DFT results

Within r2SCAN, ZnNiF<sub>6</sub> (R-3, rhombohedral) is found to have a computed E<sub>gap</sub> of 1.9 eV.
Ba<sub>2</sub>OS (P4/nmm, tetragonal) was studied in rev-vdW-DF2, where its computed E<sub>gap</sub> equals 2.1 eV.
Within DD-r2SCANH with spin-orbit coupling, SrIn<sub>2</sub>Se<sub>2</sub> (R-3m, rhombohedral) is found to have a computed E<sub>gap</sub> of 1.1 eV.
RbMoO<sub>3</sub>F (P1, triclinic) was studied in HSE06, where its computed E<sub>gap</sub> equals 3.5 eV.
Within r2SCAN, NaRa<sub>7</sub>Pt (I4mm, tetragonal) is found to have a computed E<sub>gap</sub> of 0.0 eV.
Within HSE06, TiIrBi (F-43m, cubic) is found to have a computed E<sub>gap</sub> of 1.4 eV.
Within r2SCAN+rVV10, BeICl (Pbam, orthorhombic) is found to have a computed E<sub>gap</sub> of 5.1 eV.
Within HSE06, trifluorosilanol (Si(OH)F<sub>3</sub>) (C222<sub>1</sub>, orthorhombic) is found to have a computed E<sub>gap</sub> of 8.9 eV.
Within r2SCAN+rVV10, Cu<sub>4</sub>HfS<sub>4</sub> (I-42m, tetragonal) is found to have a computed E<sub>gap</sub> of 1.9 eV.
Within r2SCAN, CuNiS<sub>4</sub> (P2<sub>1</sub>/c, monoclinic) is found to have a computed E<sub>gap</sub> of 0.0 eV.
Within r2SCAN+rVV10, Ba<sub>2</sub>CuS<sub>2</sub>Br<sub>2</sub> (I4/mmm, tetragonal) is found to have a computed E<sub>gap</sub> of 0.0 eV.
Within HSE06, Na<sub>2</sub>Te<sub>5</sub> (P-1, triclinic) is found to have a computed E<sub>gap</sub> of 0.7 eV.
Within HSE06, Tl<sub>4</sub>SeCl<sub>2</sub> (Cc, monoclinic) is found to have a computed E<sub>gap</sub> of 1.6 eV.
Within HSE06, NaSbP2S6 (P21) is found to have a computed E<sub>gap</sub> of 3.0 eV.
Within GW (G0W0 from r2SCAN), ordered Cs<sub>0.5</sub>K<sub>0.5</sub>SnP (P6<sub>3</sub>/mmc, hexagonal) (start: r²SCAN) is found to have a computed E<sub>gap</sub> of 1.2 eV.
Measurements on TaSbO4 (Pna21) find a band gap of 3.7 eV (powder, diffuse reflectance). TaSbO<sub>4</sub> (C2/c, monoclinic) was studied in HSE06, where its computed E<sub>gap</sub> equals 3.6 eV.